Compound & Space group & Case & observed & Functional & Remark & Result \\
\hline
L10 GaMn & P4/mmm & - & - & r2SCAN+rVV10 & - & mean ε2 of the transitions between bands from 800 to 2500 nm 35.8; mean absorption of a small sphere in water from 700 to 1350 nm 5.1 μm² per μm³; mean absorption of a small sphere in water from 400 to 700 nm 13.1 μm² per μm³ \\
B2O5SrZn & C2 & - & - & r2SCANh & - & theoretical band gap 5.2 eV \\
1T-SnSe2 & P-3m1 & - & - & r2SCAN & - & electron-phonon coupling λ with 0.1 electrons per atom in r2SCAN 0.88; logarithmic mean energy of the phonons that couple with 0.1 electrons per atom in r2SCAN 11.1 meV; superconducting temperature by anisotropic theory with 0.1 electrons per atom in r2SCAN 7.6 K; superconducting temperature with 0.1 electrons per atom in r2SCAN 7.4 K \\
Fe5Ni & Cmmm & - & - & r2SCAN & - & volume 12 Å³ per atom \\
C3Ta4 & R3m & - & - & r2SCAN & - & volume 12 Å³ per atom \\
In4S & I4/m & (211) facet & - & r2SCAN+rVV10 & - & surface energy 0.4 J/m² \\
AsLi3O4 & Pmn2_1 & - & - & an optimally tuned hybrid (PBE-based, with a spin-orbit correction) & - & theoretical excess of the least direct gap over the band gap, by the optimally tuned hybrid 0.12 eV \\
GeKS4Tb & P2_1 & - & - & r2SCAN & - & bulk modulus 26 GPa \\
B2 CoFe & - & - & - & OFR2 & - & energy of formation -0.1 eV per atom \\
Cu3Fe2MgO8 & C2/m & - & - & r2SCANh & - & theoretical least direct gap 0.84 eV; density 5.36 g/cm³; energy above competing phases 39 meV/atom \\
CeOs2Si2 & I4/mmm & - & - & r2SCAN & - & bulk modulus 154 GPa \\
O6SnTi2 & P-31m & - & - & B3LYP & - & electronic permittivity 5.25; lowest optical vibration at Γ -74 cm⁻¹; highest vibration at Γ, with the longitudinal shift 766 cm⁻¹ \\
Ca3N5NaSi2 & C2/c & - & - & DD-r2SCANH & - & excess of the least direct gap over the band gap by DD-r2SCANH 0.00 eV \\
SY2 & P4/nmm & - & - & r2SCAN & - & net moment 0.0 μB per atom \\
Cd2Mg2S3Te & C2 & - & - & HSEsol & without LO-TO splitting & top optical phonon 349 cm⁻¹ \\
Fe4Ni5 & I4/mmm & double counting: fixed, bands: r2scan, kelvin: 600 & - & r2SCAN+DMFT at 600 K with a fixed double counting, paramagnetic, with an assumed rate for phonons & - & resistivity at 600 K by DMFT 78 μΩ cm; Seebeck coefficient at 600 K by DMFT 4 μV/K \\
La2NiP & Cmcm & - & - & r2SCAN & - & phonon-limited resistivity at 300 K along the best direction in r2SCAN, with any correction for spin-orbit coupling 40.22 μΩ cm \\
D0a Cu3Ti & - & (001) facet & - & r2SCAN & - & work function 4.4 eV \\
Ga2GeTe & I-42d & (102) surface & - & r2SCAN & - & surface energy 0.6 J/m² \\
rhombohedral Al4C3 & - & - & volume = 11.42 Å³/atom (diffraction) & HSE06 & - & volume 11 Å³ per atom \\
NaPtGe2As & I4mm & - & - & r2SCAN & - & volume 20 Å³ per atom \\
AlO3Rb3 & C2/m & - & - & r2SCAN & - & bulk modulus 42 GPa \\
Li4P2O7 & P-1 & - & - & HSE06 & - & theoretical band gap 7.7 eV \\
I3LiSn & R-3 & (01-12) facet & - & r2SCAN & perhaps lowered by a distortion & surface energy 0.1 J/m² \\
CaGa2P2 & P6_3/mmc & - & - & r2SCAN & - & volume 21 Å³ per atom \\
O10U2Y3 & C2/m & - & - & r2SCAN & the magnetic order is undecided & net moment 0.1 μB per atom \\
BiGaMnO5 & Pbam & - & - & Boltzmann equation in r2SCAN+U & - & share of the lattice thermal conductivity that is tunnelling between modes at 300 K by the Boltzmann equation in r2SCAN+U 15.05 %; mean width of the phonons, as a share of their frequency, in r2SCAN+U at 300 K 2.4 % \\
LuWO4 & P2/c & - & - & r2SCAN+U with the gap of HSE06, with independent particles & - & film's extinction coefficient k at 248 nm 0.57; film's refractive index n at 248 nm 2.70 \\
stannite-type CuInS4Zn2 & - & temperature: 300 & - & Boltzmann equation in the hybrid HSE06 & - & mean lattice thermal conductivity at 300 K by the Boltzmann equation in HSE06 13.52 W/(m K); lattice thermal conductivity in its worst direction at 300 K by the Boltzmann equation in HSE06 13.46 W/(m K); ratio of the best direction's lattice thermal conductivity to the worst's at 300 K by the Boltzmann equation in HSE06 1.01; mean width of the phonons, as a share of their frequency, at 300 K by the Boltzmann equation in HSE06 1.94 %; share of the lattice thermal conductivity that is tunnelling between modes at 300 K by the Boltzmann equation in HSE06 1.06 % \\
AsCsNiO4 & R-3 & - & - & Boltzmann equation in the hybrid HSE06 & without scattering by spins & ratio of the best direction's lattice thermal conductivity to the worst's at 300 K by the Boltzmann equation in HSE06 3.76; lattice thermal conductivity in its worst direction at 300 K by the Boltzmann equation in HSE06 1.14 W/(m K); mean lattice thermal conductivity in HSE06 at 300 K 3.24 W/(m K) \\
B3Mo2 & Cmcm & - & - & r2SCAN & - & net moment 0.0 μB per atom \\
Cd2SnSiP4 & I-4 & - & - & r2SCAN & - & bulk modulus 74 GPa \\